Q: What does PBE give for LaH2F (No. 123)?
A: The K_0 is 37 GPa.

Task: estimate the PBE+U result for SrMnNiF7 (C2).
Answer: maximum site-projected spin moment 3.820 Bohr magnetons

Task: estimate the PBEsol result for tungsten tetraboride (WB4) (No. 71).
Answer: enthalpy of formation -0.2 eV/atom

Q: What does r²SCAN+D3(BJ) give for mercurous sulfate (Hg2SO4) (No. 13)?
A: The d_min(O–first shell) is 1.457 Å and the longest O bond length in the first coordination shell is 1.508 Å.

Task: estimate the vdW-DF-C09 result for NaLaMoO5 (No. 129) (3 GPa).
Answer: atomic volume 14 Å^3/atom

Q: What does LDA give for ZrHfGeN (No. 160)?
A: The average DOS within approximately ±0.2 eV of the Fermi level is 0.416 states/eV per atom and the mean carrier speed at the Fermi energy is 6.004 10⁵ m/s.

Q: What does HSE06@PBE give for Ge3Si3N8 (R3) (+1.6% biaxial strain in the (0001) plane)?
A: The theoretical band gap is 4.3 eV.

Q: What does WC give for Cu5FBr4 (No. 139) (9 GPa)?
A: The average DOS within approximately ±0.2 eV of the Fermi level is 0.042 states/eV per atom.

Task: estimate the MACE-MPA-0 (machine-learned potential) result for cubic barium stannate.
Answer: longitudinal wave velocity of the polycrystalline aggregate 5.945 km s⁻¹, polycrystalline transverse sound velocity 3.470 km s⁻¹ and θ_D^el 468.3 K
Measurements on it find a longitudinal speed of sound of 6373 m/s, or 6.373 km/s (cubic, ceramic, ultrasonic pulse-echo), a transverse speed of sound of 3.814 km/s (polycrystal, 95% dense, ultrasonic pulse-echo) and a Debye temperature of 497 K (cubic, single crystal, calorimetric).

Task: estimate the LDA result for indium(I) iodide (InI) (No. 194) (remark: doubtful: it includes the strain energy of another functional's geometry).
Answer: energy relative to the Cmcm phase 160.0 meV/atom

Task: estimate the PBE result for gallium arsenide (GaAs) ([110] axis strained by +3%, remaining dimensions unchanged).
Answer: mean distance to the closest neighbouring atom 2.510 Å, d_min(As–first shell) 2.510 Å and longest As bond length in the first coordination shell 2.536 Å

Q: What does r²SCAN+D3(BJ) give for β-bismuth monoiodide ((100) biaxial strain, ε = +2.4%) (remark: doubtful)?
A: The hole effective mass m_h* harmonically averaged over directions is 0.402 mₑ.